Calculated properties

- CdI2-type PtSe2, free-standing 2D crystal, layer count 5: GGA-PBE work function φ 4.8 eV
- Zn3SSeTe (space group P3m1): GGA-PBE calculated direct band gap 0.316 eV
- cubic ZrSiO4(110) surface (space group F-43m), 8.8-Å-thick slab: rigid-ion Morse (force field) surface energy 1.5 J m⁻²
- CdZnS2 (space group P3m1), (11-20) surface, 5.9 Å film: r2SCAN meta-GGA average nearest-neighbor distance ⟨dNN⟩ 2.335 Å, vertical distance between the film's topmost and bottommost nuclei 4.401 Å, shortest nearest-neighbor distance 2.247 Å
- cubic Ga16GeAs15 (space group I-43m): GGA-PBEsol unit cell dimension a 11.38 Å
- rhombohedral ordered Ga0.8Al0.2P(11-20) surface (space group R3m), 5.7-Å-thick slab: DFT-LDA surface energy 1.1 J m⁻²
- MoReS2Te2 (space group Imm2), Sb substituting for Re, 1 in 4: GGA-PBE density of states within about 0.4 eV of the Fermi energy 0.445 states/eV per atom
- rhombohedral lithium bismuth oxide (LiBiO3) (space group R-3), neutral interstitial lithium, 40-atom supercell, referenced to the pure elements: GGA-PBEsol E_f -2.6 eV
- monoclinic ordered Sn0.25Si0.25Ge0.5 (space group Pm): DFT-LDA formation energy 0.1 eV atom⁻¹
- orthorhombic NaAgSc2TeSe3 (space group Pmmm): GGA-PBE cell volume per atom 23 Å³/atom
- tetragonal ordered Sc0.5Al0.5N(110) surface (space group P4/mmm), 8.7-Å-thick slab: r2SCAN meta-GGA ionization potential 3.8 eV
- tetragonal YSi2TaO8 (space group I-4): GGA-PBEsol density ρ 6.354 g/cm3, average nearest-neighbor distance ⟨dNN⟩ 1.741 Å, unit cell dimension a 4.737 Å, lattice constant c 10.58 Å, average distance between Si and its 4 nearest neighbours 1.661 Å
- orthorhombic ordered W0.5Mo0.5S2 (space group Pmma): rev-vdW-DF2 cell volume per atom 18 Å³/atom
- hexagonal zirconium beryllium silicide (ZrBeSi) (space group P6_3/mmc), (11-20) face, 5.6-Å-thick slab: HSE06 hybrid DFT calculated band-gap energy 0.0 eV
- monoclinic Ti2Sn2S7Se (space group Cm), free-standing 2D crystal, layer count 2: PBE+D3(BJ) work function φ 6.1 eV
- orthorhombic ordered PbGe0.5Si2.5 (space group Cmm2), aluminum incorporated on the lead sublattice, 25% Al doping: revPBE density of states within about 0.4 eV of the Fermi energy 0.197 states/eV per atom
- trigonal magnesium cadmium zinc oxide (MgCdZn4O6) (space group P3m1), neutral magnesium antisite on the zinc site (site 4 of 4), 36-atom supercell, referenced to the pure elements: GGA-PBE (remark: doubtful: it includes the strain energy of another functional's geometry) E_f -2.4 eV
- L12 Fe3Pt (space group Pm-3m): GGA-PBEsol cell volume per atom 12 Å³/atom [lab value: volume 14.49 Å³/atom (diffraction)]
- tetragonal intermetallic InBi (space group P4/nmm): GGA-PBE (remark: doubtful) density of states within about 0.2 eV of the Fermi energy 0.270 states/eV per atom
- NbWO4 (space group Cmmm): GGA-PBE K0 258 GPa
- β-KBiS2(11-20) surface, 8.3-Å-thick slab: GGA-PBE electron affinity (EA) 2.4 eV
- orthorhombic ordered PdSi0.5Ge0.5 (space group Pmc2_1): GGA-PBE (remark: doubtful: it includes the strain energy of another functional's geometry) mixing energy relative to PdSi and PdGe in the Pnma structure 16.38 meV per atom
- tetragonal barium strontium copper oxide (BaSrCu4O4) (space group I-4m2): r2SCAN meta-GGA density ρ 5.771 g/cm3, average nearest-neighbor distance ⟨dNN⟩ 1.976 Å, unit cell dimension a 5.610 Å, lattice constant c 9.932 Å, average distance between Sr and its 6 nearest neighbours 2.690 Å, average distance between Ba and its 6 nearest neighbours 2.742 Å
- monoclinic Ga2Al3P4As (space group Cm), neutral arsenic antisite on the aluminum site (site 3 of 3), 30-atom supercell: PBE0@PBE (remark: doubtful) calculated maximum bandgap in the neighbourhood of the Fermi energy 1.115 eV
- tetragonal copper oxide (CuO) (space group P4_2/mmc), (101) face, 10.1-Å-thick slab: SevenNet-l3i5 (machine-learned potential) surface energy 0.6 J m⁻²
- NbWSe4 (space group P-6m2), Sb substituting for W, 1 in 4: GFN1-xTB (tight binding) (remark: doubtful: it relaxed to a cell whose proportions differ from the given one's by over 8%) density of states within about 0.4 eV of the Fermi energy 0.713 states/eV per atom
- FeB-type TiSi(100) surface, 13.1-Å-thick slab: DFT-LDA (remark: doubtful: it includes the strain energy of another functional's geometry) surface energy 2.6 J m⁻²
- tetragonal barium antimonide (Ba2Sb) (space group I4/mmm): GGA-PBE formation energy -0.9 eV atom⁻¹
- hexagonal tantalum tungsten nitride (TaWN2) (space group P-6m2), (11-20) face, 5.8-Å-thick slab: GGA-PBEsol density of states within about 0.2 eV of the Fermi energy 0.580 states/eV per atom
- tetragonal intermetallic CoCu2(001) surface (space group I4/mmm), 11.0-Å-thick slab: PET-OMat-S (machine-learned potential) surface energy 1.6 J m⁻²
- orthorhombic Hf2ZrCN2 (space group Imm2), neutral carbon monovacancy, 30-atom supercell, referenced to the pure elements: GGA-PBEsol E_f 1.8 eV
- monoclinic Bi2InSbTe6 (space group Pm), free-standing 2D crystal, layer count 2: RPBE+D3 calculated direct band gap 0.624 eV